Simulation summary

According to HSE06, NdCuIn3 [I4mm] has a volume of 23.4 Å3/atom. At the PET-MAD-S 1.6 (machine-learned potential) level, tetragonal Ir₂NiRhAl₂ [P4mm] (at 5 GPa) shows a volume of 12.8 Å3/atom. According to PET-OMat-S (machine-learned potential), In3AlAs2Sb2 [Amm2] has a volume of 31.3 Å3/atom. According to PBEsol, orthorhombic CaPd₆Bi [Cmmm] (P4/mmm order) has a volume of 16.7 Å3/atom. According to HSE06, PbTa7O9 [P4/mmm] has a volume of 12.6 Å3/atom. At the PBEsol+U level, PdCoO₂ delafossite shows a volume of 10.1 Å3/atom. According to r2SCAN, monoclinic AlGaIn₆N₆P₂ [Cm] has a volume of 16.4 Å3/atom. At the PET-OMat-S (machine-learned potential) level, monoclinic In₈P₃Sb₅ [Cm] (Cm order with 46% unlike pairs) shows a volume of 32.6 Å3/atom. At the PBEsol level, tetragonal Zr₄Ir₄FeCoNi₂Al₄ [I4̄2m] (+1.5% biaxial strain in the (001) plane) shows a volume of 14.9 Å3/atom. According to r²SCAN+D3(BJ), triclinic C₆H₁₂AgN₂O₈ [P1̄] (at 2 GPa) has a volume of 8.3 Å3/atom. At the rigid-ion Morse (force field) level, LiNbO3-type TiMnO₃ (-1.6% biaxial strain in the (0001) plane) shows a volume of 10.5 Å3/atom. Experiment gives unstrained TiMnO3 (R-3) a volume of 10.89 Å³/atom (diffraction). At the PET-OMat-S (machine-learned potential) level, Ba2Pd3As3 [Immm] shows a volume of 23.3 Å3/atom. At the HSE06 level, CuWS4 [P2/c] (at 4 GPa) shows a volume of 17.6 Å3/atom. At the r2SCAN level, monoclinic Na₃CrH₆ [C2/m] (-1.5% biaxial strain in the (001) plane) shows a volume of 10.9 Å3/atom. At the LDA level, tetragonal In₇GaSb₈ [P4̄m2] (+0.8% uniaxial strain along [110]) shows a volume of 33.1 Å3/atom. At the r2SCAN level, rhombohedral NaLi₂Rh₃S₆ [R3̄] shows a volume of 16.5 Å3/atom.